DFT results

Task: estimate the DFT (PBEsol) result for the ordered Ga0.5Al0.5P0.5Sb0.5 (11-20) surface (P3m1, no. 156) (4.1 Å thick film).
Answer: calculated smallest direct gap 1.646 eV

Task: estimate the r2SCAN0 result for the wurtzite indium mononitride (11-20) surface (9.0 Å thick film).
Answer: calculated smallest direct gap 1.980 eV
Experiment gives bulk InN (wurtzite, P63mc) a band gap of 0.7 eV (298 K, approximate).

Q: What does PBE+D3(BJ) give for a 2D slab of Hf3S4Se2 (C2/m, no. 12) (1 ML)?
A: The calculated smallest direct gap is 1.002 eV.

Q: What does HSE06 hybrid DFT give for the ordered Hf0.5Ti0.5O2 (010) surface (Pc, no. 7) (15.8 Å thick film) (remark: doubtful: the cells may differ in a second way, such as a distortion that only some of them made, so their differences needn't come from the stated change)?
A: The calculated smallest direct gap is 5.043 eV.

Task: estimate the HSE06@PBE result for the B1 silver monochloride (001) surface (14.0 Å thick film).
Answer: calculated smallest direct gap 3.842 eV
When bulk AgCl (Fm-3m) is measured, the smallest direct gap is 5.15 eV (single crystal, direct transition at zone centre).

Task: estimate the HSE06 hybrid DFT result for the ordered In0.2Ga0.8As (100) surface (I-4, no. 82) (9.1 Å thick film).
Answer: calculated smallest direct gap 1.451 eV
In the lab, In0.2Ga0.8As (alloy, F-43m) shows a band gap of 1.13 eV (film, 300 K, direct; epitaxial single crystal on (100) GaAs, n = 1e17-1e18 cm-3, electroreflectance).

Q: What does DFT (PBEsol) give for the orthorhombic magnesium silicon nitride (010) surface (6.5 Å thick film)?
A: The calculated smallest direct gap is 3.017 eV.
Experiment gives MgSiN2 (Pna21) a smallest direct gap of 6.35 eV (film, optical transmittance).

Q: What does HSE06@PBE give for a 2D slab of InS (indium(II) sulfide) (P63/mmc, no. 194) (1 ML)?
A: The calculated smallest direct gap is 2.753 eV.
Experiment gives bulk InS (Pnnm) a smallest direct gap of 2.45 eV (single crystal, 290 K, electroreflectance).

Q: What does DFT (PBE) give for rock salt caesium chloride (Fm-3m, no. 225)?
A: The calculated smallest direct gap is 5.113 eV.
Experiment gives CsCl (Pm-3m) a band gap of 8.3 eV.

Task: estimate the HSEsol result for the diamond cubic elemental silicon (111) surface (slab thickness 18.8 Å, H-passivated).
Answer: calculated smallest direct gap 2.314 eV
As measured, bulk Si (Fd-3m) has a smallest direct gap of 3.34 eV (at zone centre).

Task: estimate the DFT (PBEsol) result for the (10-10) surface of Cs2MgCdBr6 (P-3m1) (19.7 Å film).
Answer: calculated smallest direct gap 3.308 eV

Task: estimate the DFT (PBEsol) result for the (100) surface of ZrO2 (P42/nmc) (9.1 Å film).
Answer: calculated smallest direct gap 3.067 eV
In experiments on ZrO2 (tetragonal, P42/nmc), the smallest direct gap is 5.87 eV (film, nanostructure, 5 nm layers in Al2O3 nanolaminate, Al2O3 absorption subtracted, optical transmission and reflection).